Calculated properties

r²SCAN gives Na2RuO3 (space group C2/c) a calculated E_gap of 0.69 eV.
r²SCAN gives K2Br3F6 (space group C2/c) a K-site Vzz of -1.85 ×10²¹ V/m², a (Vxx − Vyy)/Vzz at the K site of 0.59, a magnitude of the K quadrupole coupling constant of 2.70 MHz and a K NQR frequency ν_NQR (highest line) of 1.43 MHz.
r2SCAN+rVV10 gives Cs2MnTe2 (space group Ibam) a ρ_calc of 4.47 g/cc.
r²SCAN gives Rb2Li2BaF7 (space group I4/mmm) a Li–F nearest-neighbor distance of 1.97 Å, a Ba–F nearest-neighbor distance of 2.76 Å and a Rb–F nearest-neighbor distance of 2.85 Å.
r2SCAN+rVV10 gives Ba2Au2BiAs (space group P-6m2) a bulk modulus B of 53 GPa.
HSE gives 6H-CdI2 (space group P-3m1) a calculated minimum direct band gap of 3.31 eV, a calculated band gap including spin-orbit coupling of 2.81 eV and a calculated lowest direct bandgap including spin-orbit interaction of 3.02 eV. In the lab, CdI2 (P63mc) shows a smallest direct gap of 3.8 eV (at an unstated temperature, by optical reflectivity, on a single crystal). In the lab, CdI2 (phase not stated) shows a band gap of 3.5 eV.
r²SCAN predicts that La5Ag2Au5 (space group C2/m) has an average volume per atom of 26.3 Å³ per atom.
r²SCAN gives SrCaPd2In4 (space group Amm2) a maximum ρλ over the transport axes of 23.9 ×10⁻¹⁶ Ω m².
r²SCAN gives La5Mg3 (space group P4/mmm) a logarithmic volume derivative of the magnetic moment of 1.16 and a B of 30.1 GPa.
r²SCAN gives HoRuSi (space group Pnma) a CIE 1976 lightness of 74, a CIELAB a* of 3, a CIELAB b* of 2 and a C* of 3.
r²SCAN gives MgPt2Ga (space group P4/mmm) a D(EF) with spin-orbit interaction of 0.20 per eV per atom.
r2SCAN shifted to the HSE06 gap predicts that Cu3TeS3Cl (space group R3m) has a n⊥c (λ = 589 nm) of 3.60 and a refractive index along the c axis at 589 nm of 2.90.
r2SCAN+U gives Tl3CrF6 (space group P21/c) an E_above_hull of 0.0 meV atom⁻¹, a ρ_calc of 7.15 g/cc and a SOC-corrected formation energy of -2.365 eV atom⁻¹.
r2SCAN+U gives Li6Mn2O5F2 (space group P1) a ⟨V_Bader⟩(Li) of 3.0 Å3, a ⟨V_Bader⟩(Mn) of 8.1 Å3, a ⟨V_Bader⟩(O) of 15.3 Å3 and a ⟨V_Bader⟩(F) of 13.8 Å3.
r2SCAN with spin–orbit coupling predicts that C13H10Br2N2 (space group C2/c) has a spin-splitting energy ΔE (VB) of 0.00 meV, a linear-in-k valence-band spin-splitting parameter of 0.00 eV Å, a conduction-band spin splitting of 0.00 meV and a k-linear conduction-band spin-splitting coefficient of 0.00 eV Å.
r²SCAN gives NiTi2S4 (space group C2/m) a bulk modulus B of 79 GPa.